K2AgP (Cmcm): calculated and measured properties

Volume. Calculations give 27.55 Å³/atom with WC, 27.39 Å³/atom with DFT-PBEsol, 28.67 Å³/atom with DFT-HSE06, 28.05 Å³/atom with rSCAN, 25.75 Å³/atom with DFT (LDA), 29.03 Å³/atom with DFT-PBE, 27.5 Å³/atom with HSEsol, 27.27 Å³/atom with PET-OMAD-S (machine-learned potential), 27.15 Å³/atom with PET-MAD-S 1.6+D3(BJ) (machine-learned potential), 28.08 Å³/atom with DFT-r2SCAN and 27.42 Å³/atom with r2SCAN+rVV10. In the lab it is 28.14 Å³/atom (diffraction).